Mg2PrCu9 (P63/mmc): theory against experiment

Lattice constant a: calculated: LDA 4.913 Å | measured: 5.04 Å (hexagonal, ordered CeNi3-derived, 300 K, powder x-ray diffraction)
Lattice constant c: calculated: LDA 15.77 Å | measured: 16.26 Å (hexagonal, ordered CeNi3-derived, 300 K, powder x-ray diffraction)